Calculations on monoclinic RhNaRb<sub>2</sub>I<sub>5</sub>Br [#8] with DFT (LDA) yield a mean atomic volume of 36 Å³/atom.
With DFT-r2SCAN, we obtain for trigonal Zr<sub>2</sub>Hf<sub>2</sub>CN<sub>3</sub> [#164] a mean atomic volume of 12 Å³/atom.
With LAK, we obtain for cubic AlIrMnTa [#216] a mean atomic volume of 14 Å³/atom.
With DFT-r2SCAN, we obtain for SrNiSiN [P4/nmm] a mean atomic volume of 15 Å³/atom.
Calculations on FePt2Ni2 [C2/m] with SevenNet-0 (machine-learned potential) yield a mean atomic volume of 13 Å³/atom.
Calculations on Ag2Zn4AlSi [P-6m2] with SevenNet-l3i5 (machine-learned potential) yield a mean atomic volume of 17 Å³/atom.
Calculations on tetragonal ordered W<sub>0.5</sub>Mo<sub>0.5</sub>Si<sub>1.75</sub>Ge<sub>0.25</sub> [#107] (3 GPa) with DFT-PBEsol yield a mean atomic volume of 13 Å³/atom.
With DFT (LDA), we obtain for wurtzite zinc telluride [#186] (+1.2% equibiaxial strain in (0001)) a mean atomic volume of 27 Å³/atom. Experiment gives unstrained ZnTe (P63mc) a volume of 27.59 Å³/atom (diffraction).
Calculations on orthorhombic PtRh<sub>3</sub>Ir<sub>2</sub>Ti<sub>2</sub> [#69] with DFT-PBEsol yield a mean atomic volume of 14 Å³/atom.
With rVV10, we obtain for BiBr3 [C2/m] (-0.5% biaxial strain in the (001) plane) a mean atomic volume of 35 Å³/atom. In the lab, unstrained BiBr3 (C2/m) shows a volume of 36.37 Å³/atom (diffraction).
With DFT (LDA), we obtain for tetragonal Cu<sub>2</sub>PtHf [#123] a mean atomic volume of 14 Å³/atom.
Calculations on orthorhombic Ga<sub>2</sub>AlAg<sub>3</sub>Au<sub>3</sub>Y<sub>3</sub> [#44] with DFT-PBEsol yield a mean atomic volume of 19 Å³/atom.
Calculations on SrLaPt2Zn2 [P-3m1] with MACE-MPA-0 (machine-learned potential) yield a mean atomic volume of 24 Å³/atom.
Calculations on monoclinic ordered Y<sub>2</sub>Se<sub>0.5</sub>S<sub>2.5</sub> [#8] with PET-OMat-S (machine-learned potential) yield a mean atomic volume of 26 Å³/atom.
With DFT-PBEsol, we obtain for Cu3AsS4 [P-43m] (at 0.5 GPa) a mean atomic volume of 18 Å³/atom. When Cu3AsS4 (Pmn21) at ambient pressure is measured, the volume is 18.46 Å³/atom (diffraction).
Calculations on Ta3TiW4 [P4/mmm] with DFT-HSE06 yield a mean atomic volume of 17 Å³/atom.